Calculated properties

Compound & Space group & Case & experiment & Method & Remark & Result \\
\hline
Ta2W4Mo & R-3m & - & - & DFT-r2SCAN & - & density of states within about 0.2 eV of the Fermi energy 0.368 states/eV per atom \\
BeZnTe2 & P-4m2 & -1.6% uniaxial strain along [110] & - & PET-OMat-S (machine-learned potential) & - & mean κ_lat (T = 300 K) 17.51 W/m·K; κL (⊥ c, 300 K) 18.64 W/m·K; lattice thermal conductivity in the c direction at 300 K 15.23 W/m·K; direction-averaged lattice contribution to the thermal conductivity at 300 K with every element isotopically pure 19.00 W/m·K \\
CsRbCaThSe4 & P2/m & - & - & PBEsol+SOC & doubtful: it includes the strain energy of another functional's geometry & formation energy -1.65 eV per atom \\
BaCaZnAu2 & I-4m2 & - & - & HSE12s & - & calculated VBM–CBM gap 0.00 eV \\
FrInO2 & I-42d & +1% uniaxial strain along [100] & - & DFT-r2SCAN & - & atomic volume 21.9 Å³ per atom \\
Ga4AlN2As3 & R3m & -0.5% biaxial strain in the (0001) plane & - & DFT-r2SCAN & - & wavenumber of the lowest-lying optical phonon at the Brillouin zone centre (negative if imaginary) 49.76 cm^-1 \\
antiperovskite tetramanganese nitride & Pm-3m & at 6 GPa & - & PBEsol+DMFT & - & largest long-lived d-shell local moment in the paramagnetic state 3.790 μ_B; maximum equal-time d-shell moment 3.898 μ_B \\
2H-silver & - & - & volume 17.81 Å³/atom (diffraction) & SCC-DFTB (tight binding) & - & atomic volume 19.3 Å³ per atom \\
Ca2SbAu & I4/mmm & - & - & DFT-PBEsol & - & atomic volume 25.2 Å³ per atom \\
LaScIn4 & P6/mmm & - & - & HSE12+SOC & - & calculated VBM–CBM gap 0.00 eV \\
AgZn2GaO4 & I-42m & - & - & DFT-r2SCAN & - & D_calc 6.107 g/cm³; ⟨dNN⟩ 1.947 Å; lattice parameter a 4.848 Å; lattice constant c 8.617 Å; average nearest-neighbor distance at the 4-coordinate Ga site 1.855 Å \\
HfZr3Cl8 & R3m & - & - & HSE06+D3 & without LO-TO splitting & ω_max(Γ) 349 cm^-1 \\
ZnPS3 & R-3 & - & - & PBEsol+D3(BJ) & - & atomic volume 18.3 Å³ per atom \\
La2NiGaC & P4/mmm & - & - & HISS & - & wavenumber of the lowest-lying optical phonon at the Brillouin zone centre (negative if imaginary) 46.74 cm^-1 \\
Na2HgSiSe4 & I-42m & - & - & DFT-r2SCAN & - & atomic volume 28.2 Å³ per atom \\
CdGaSbSe & R3m & -1% biaxial strain in the (0001) plane & - & DFT-r2SCAN & - & atomic volume 28.5 Å³ per atom \\
dimolybdenum carbide & P-3m1 & - & - & DFT-HSE06 & - & wavenumber of the lowest-lying optical phonon at the Brillouin zone centre (negative if imaginary) 209.6 cm^-1 \\
BaZrSi2O7 & C2 & - & - & r2SCAN+D3(BJ) & - & me* 2.51 m_0 \\
Ti5CuAl4 & P4/mmm & - & - & DFT-HSE06 & doubtful: it includes the strain energy of another functional's geometry & formation energy -0.36 eV per atom \\
ordered Ba0.5Sr1.5MgAs2 & Cm & on the lattice of BaSr3Mg2P4 & - & DFT-PBEsol & without LO-TO splitting & ω_max(Γ) 299 cm^-1 \\
Pd2In3 & P-3m1 & -2.4% biaxial strain in the (0001) plane, other dimensions held & - & HSE03 & - & wavenumber of the lowest-lying optical phonon at the Brillouin zone centre (negative if imaginary) 95.63 cm^-1 \\
V3Mo2 & R-3m & at 12 GPa & - & DFT-PBEsol & without LO-TO splitting & ω_max(Γ) 301 cm^-1 \\
LaCuO3 & R-3c & - & - & MACE-MPA-0 (machine-learned potential) & - & formation energy -2.17 eV per atom \\
Cd3SeS2 & Cmc2_1 & - & - & DFT-PBEsol & - & atomic volume 25.8 Å³ per atom \\
hexagonal lithium peroxide & - & -0.8% biaxial strain in the (0001) plane & unstrained LiO (P63/mmc): volume 8.37 Å³/atom (diffraction) & PET-OMat-S (machine-learned potential) & - & atomic volume 8.1 Å³ per atom \\
NaH2N & Pmmn & - & NaH2N (Fddd): formation enthalpy -28.1 kcal/mol, or -0.305 eV/atom (single crystal, 298 K) & DFT-r2SCAN & - & formation energy -0.40 eV per atom \\
ZrCo2P2 & P-3m1 & - & - & r2SCAN+rVV10 & - & density of states within about 0.2 eV of the Fermi energy 0.808 states/eV per atom \\
ordered Mg0.6Zn0.4Se0.4Te0.6 & R3m & +1% biaxial strain in the (10-10) plane & - & DFT-PBEsol & - & atomic volume 28.7 Å³ per atom \\
BeHg3S4 & I-42m & - & - & HLE16 & - & calculated minimum direct band gap 1.555 eV \\
ZrPt3B & Pm-3m & - & - & GAM & - & density of states within about 0.2 eV of the Fermi energy 0.868 states/eV per atom \\
Ca4MgTe4S & Immm & - & - & DFT (LDA) & doubtful: the cell and its end members may not have kept one structure & mixing energy relative to Ca4MgS5 and Ca4MgTe5 in the Immm structure 35.33 meV atom⁻¹ \\
Ge3P4 & Fd-3m & - & - & DFT-PBEsol & - & atomic volume 19.1 Å³ per atom \\